DFT results

## (11-20) Cr2GaC MAX phase surface, thickness t = 4.3 Å
PBEsol results
remark: doubtful
calculated band gap: 0.00 eV
measured: bulk Cr2GaC (Cr2AlC type, P63/mmc): band gap 0 eV (a metal, no gap)

## (100) beta-NaFeO2-type LiGaS2 surface, thickness t = 16.4 Å
PBE0@PBE results
calculated band gap: 4.37 eV
measured: bulk LiGaS2 (orthorhombic Pna21): band gap 4.15 eV (single crystal, optical absorption)

## rock-salt YN (space group Fm-3m), (110) surface, 3.5 Å film
PBEsol results
calculated band gap: 0.90 eV
measured: bulk YN (Fm-3m): band gap 1.5 eV

## MgTiNi2Bi2 (space group R3m)
PBE results
remark: doubtful: the gap is so narrow that the bands may be crossed or inverted
calculated band gap: 0.08 eV

## SnGeBi4Te8 (space group C2/m), sheet, 1 layer
PBE0@PBE results
calculated band gap: 1.61 eV

## monoclinic CsSrI2Cl (space group Pm)
PBEsol results
calculated band gap: 3.76 eV

## rhombohedral SbAsI6 (space group R3)
HSE06@PBE results
calculated band gap: 2.50 eV

## (010) orthorhombic CoNiGe2 surface (space group Pmc21), thickness t = 5.9 Å
LDA results
calculated band gap: 0.00 eV

## HInO2 (space group Pmn21)
r2SCAN results
calculated band gap: 2.54 eV
measured: optical gap 3.7 eV (at an unstated temperature, by diffuse reflectance, on a powder)

## tetragonal SrCaTi2O6 (space group I-42m)
PBE results
calculated band gap: 2.18 eV

## CdZn3S2Se2 (space group Cmm2)
HSE06@PBE results
calculated band gap: 2.34 eV

## rock-salt SrS (space group Fm-3m), (001) surface, 14.9 Å film
HSE06@PBE results
calculated band gap: 3.50 eV
measured: bulk SrS (face-centred cubic, Fm-3m): band gap 4.3 eV

## rhombohedral ScSbSeTe2 (space group R3m), freestanding sheet, 2-layer-thick film
LAK results
calculated band gap: 0.48 eV

## PdCdO3 (space group Cc)
HSE06 results
calculated band gap: 0.00 eV

## CoNiCdGe (space group P4mm), (110) surface, 4.0 Å film
PBEsol results
calculated band gap: 0.00 eV

## tetragonal LaSi2NbO8 (space group I-4m2)
HSEsol results
calculated band gap: 3.82 eV

## AgBiPI (space group R3m), (11-20) surface, 6.1 Å film
PBEsol results
calculated band gap: 0.00 eV

## (11-20) trigonal Al2NP surface (space group P3m1), thickness t = 5.2 Å
PBE results
calculated band gap: 1.42 eV

## InSbSe3 (space group R3m)
HSE06 results
calculated band gap: 0.55 eV
measured: InSbSe3 (Pnma): band gap 0.92 eV (optical measurement)

## (111) L12 VPt3 surface, thickness t = 13.6 Å
PBEsol results
calculated band gap: 0.00 eV

## orthorhombic TiCo3Al2 (space group Pmma)
optB86b-vdW results
calculated band gap: 0.00 eV

## rhombohedral Ba2ScTaS6 (space group R-3)
HSE06 results
calculated band gap: 1.48 eV

## WMoSe4 (space group C2/m), sheet, 1 layer
LDA results
calculated band gap: 1.59 eV
measured: Mo0.5W0.5Se2 (monolayer, P63/mmc): optical gap 1.65 eV (monolayer, 12 K, photoluminescence)

## (001) rock-salt SnC surface, thickness t = 9.5 Å
PBE+SOC results
calculated band gap: 0.00 eV